First-principles data

compound & space group & system & theory & remark & result & expt. \\
\hline
Pb2AlNbO6 & P4/mmm & - & PBEsol & - & hole mass (harmonic mean over directions) 0.442 m_e & - \\
monoclinic Cu3Al5 & Pm & +2% strain applied along the [100] axis & PBE & - & density of states within about 0.2 eV of the Fermi level 0.316 states/eV per atom; uniaxial stress, positive in tension 2.316 GPa & - \\
orthorhombic ordered W0.75Mo0.25Se2 & Imm2 & (010) biaxial strain, ε = -0.8% & GFN1-xTB (tight binding) & - & volume 18.8 Å³/atom & - \\
InB3N4 & Pm & - & rev-vdW-DF2 & - & energy of formation -0.59 eV/atom & - \\
orthorhombic Mg6CuSn & Amm2 & +3% (001) biaxial strain, out-of-plane dimension fixed & PBE+D3(BJ) & - & density of states within about 0.2 eV of the Fermi level 0.375 states/eV per atom & - \\
trigonal Co5Pt2Cu & P3m1 & (0001) biaxial strain, ε = +1.5% & PBE & - & net moment 1.12 μB/atom & - \\
rhombohedral RuCo3GeSi3 & R3 & ε = +1.6% along [11-20], all other strain components zero & PBE & - & density of states within about 0.2 eV of the Fermi level 0.580 states/eV per atom; spin polarisation near the Fermi level -55.70 %; largest spin moment on one atom 0.317 μB; energy relative to the unstrained cell 2.903 meV/atom; uniaxial stress, positive in tension 4.744 GPa & - \\
hexagonal NaMgP & P6_3mc & - & LDA & - & calculated smallest direct gap 0.857 eV & - \\
gray As & - & -2.4% strain applied along the [1-100] axis & SevenNet-l3i5+D3(BJ) (machine-learned potential) & without LO-TO splitting & top optical phonon 241 cm-1 & unstrained As (A7, R-3m): highest zone-centre phonon = 257 cm⁻¹ (A1g mode, approximate, Raman spectroscopy) \\
hexagonal CoAg & P-6m2 & -1% strain applied along the [11-20] axis & PW91 & - & density of states within about 0.2 eV of the Fermi level 0.977 states/eV per atom; mean Fermi velocity 3.442 10⁵ m/s; spin polarisation near the Fermi level -69.45 %; largest spin moment on one atom 1.831 μB & - \\
trigonal EuMg2Sb2 & P-3m1 & under 6 GPa & PBEsol+U & - & net moment 1.40 μB/atom & EuMg2Sb2 (trigonal CaAl2Si2-type, P-3m1) at ambient pressure: saturation moment per atom = 1.4 μB (single crystal, in a saturating field, 1.8 K, isothermal magnetization up to 5.5 T) \\
trigonal AuCu5Cl6 & P3m1 & - & GFN1-xTB (tight binding) & - & volume 21.8 Å³/atom & - \\
hexagonal In2NP & P-6m2 & - & LDA & - & mean Fermi velocity 2.340 10⁵ m/s & - \\
tetragonal ordered Ta0.5Nb0.5 & P4/mmm & - & PBE & - & density of states within about 0.4 eV of the Fermi level 1.383 states/eV per atom; energy relative to the P4/nmm order with 25% unlike pairs 0.858 meV/atom & - \\
cubic NaBaCePO6 & F-43m & - & MACE-MPA-0 (machine-learned potential) & - & longitudinal speed of sound in a polycrystal 5.946 km/s; transverse speed of sound in a polycrystal 2.852 km/s; elastic Debye temperature 406.4 K & - \\
monoclinic Ag2In3 & C2/m & - & PBEsol & doubtful: the k-mesh, or the interpolation on it, may be too coarse & density of states within about 0.2 eV of the Fermi level 0.359 states/eV per atom & - \\
tetragonal NaLaHf2O6 & P4/mmm & - & PBE & - & lattice constant a 4.083 Å; lattice constant c 8.288 Å; density 7.390 g/cm³; mean distance to the nearest neighbour 2.209 Å; shortest distance from Hf to its first shell of neighbours 2.038 Å; longest distance from Hf to its first shell of neighbours 2.106 Å & - \\
Ru7Rh3 & P-6m2 & +1.5% shear strain between [1-100] and [0001] & CHGNet 0.3.0 (machine-learned potential) & - & energy relative to the unstrained cell 0.381 meV/atom; shear stress 0.575 GPa & - \\
orthorhombic Ir4CoCu4Al7 & Cmm2 & (100) biaxial strain, ε = -1.5% & LDA & - & density of states within about 0.4 eV of the Fermi level 0.442 states/eV per atom; spin polarisation near the Fermi level -35.45 %; largest spin moment on one atom 1.348 μB; energy relative to the unstrained cell 6.843 meV/atom; mean in-plane stress, positive in tension -5.678 GPa & - \\
Gd2CuO4 & I4/mmm & -0.5% uniaxial strain along [001] & PBE & - & mean transverse strain 0.067 % & - \\
tetragonal La2MoO6 & I-42m & - & PBEsol & doubtful & hole mass (harmonic mean over directions) 2.198 m_e & - \\
Th2BiN2 & I4/mmm & - & PBEsol & - & lowest optical phonon at the zone centre (negative if imaginary) 56.29 cm⁻¹ & - \\
monoclinic MoReS2Se2 & Cm & (100) biaxial strain, ε = +2% & PBE+D3(BJ) & - & volume 18.7 Å³/atom & - \\
orthorhombic VSnSb & Fddd & - & PBE & - & lattice constant a 5.382 Å; lattice constant b 9.499 Å; lattice constant c 19.05 Å & - \\